Calculated properties

Task: estimate the vdW-DF3-opt2 result for Ba2SH2 (P-3m1) (at 8 GPa).
Answer: atomic volume 22 Å^3/atom

Q: What does N12 give for monoclinic NiCuO2 (C2/m, No. 12)?
A: The atomic volume is 9 Å^3/atom.

In the lab, unstrained AgInSe2 (I-42d) shows a volume of 27.00 Å³/atom (diffraction).
Task: estimate the HSE06 result for chalcopyrite AgInSe2 (I-42d) (+1% biaxial strain in the (110) plane).
Answer: atomic volume 29 Å^3/atom

Task: estimate the HISS result for A15 SnMo3 (Pm-3n, No. 223) (under biaxial strain of +1.6% in the (110) plane).
Answer: atomic volume 16 Å^3/atom